1. InGaAlN3 in P3m1: PBE (remark: doubtful: it includes the strain energy of another functional's geometry) enthalpy of formation -0.44 eV/atom
2. NbSnS4, sheet: PBE work function 6.10 eV
3. InScAl2O6 in P2_1/c: PBE (remark: without LO-TO splitting) highest Γ-point phonon frequency 769 cm^-1
4. rutile-type SiO2, +2.4% shear strain between [001] and [100]: RPBE calculated lowest direct band-gap energy E_dir 5.093 eV; vs lab value: unstrained SiO2 (P42/mnm): optical gap 8.75 eV (single crystal, 290 K, optical absorption threshold)